Calculated properties

| Compound | Symmetry | Method | Remark | Magnetic moment [Bohr magnetons per atom] | observed |
|---|---|---|---|---|---|
| Ta3Ru5 | Pbam | r2SCAN | - | 0.0 | - |
| La2Ni2O5 | C2/c, monoclinic | r²SCAN+U | - | 0.0 | - |
| Na3Li2Cu3Ti4O12 | C2/m, monoclinic | r²SCANh | - | 0.0 | - |
| FeAuO2 | P6_3/mmc, hexagonal | r²SCAN+U | - | 0.0 | - |
| FeAs2 | Pnnm | r2SCAN | - | 0.0 | - |
| In2GaAsSe3 | P3m1 | HSE06+D3 | - | 0.0 | - |
| AgGa2Si2AsP4 | P1 | r2SCAN | - | 0.0 | - |
| Ag5CdSi | P4/mmm, tetragonal | r2SCAN | - | 0.0 | - |
| FeNiPt | Imm2, orthorhombic | r2SCAN | - | 1.4 | - |
| Heusler Rh2MnPb | - | r2SCAN | - | 1.3 | saturation moment per atom 1.03 μB (saturation magnetisation) |
| NaNiIO6 | P312 | r²SCAN+U | - | 0.0 | - |
| PrAg2Al3 | P6/mmm, hexagonal | PBEsol | 4f moments left out | 0.0 | - |
| Li2ScTiB6 | P-6m2, hexagonal | r2SCAN | - | 0.0 | - |
| Ti9Ge2N8 | P-3m1, trigonal | r2SCAN | - | 0.0 | - |
| MgMo2O7 | P2_1/c, monoclinic | r²SCAN+U | - | 0.0 | - |
| Rb2(OH)I | P4mm, tetragonal | r²SCAN+rVV10 | - | 0.0 | - |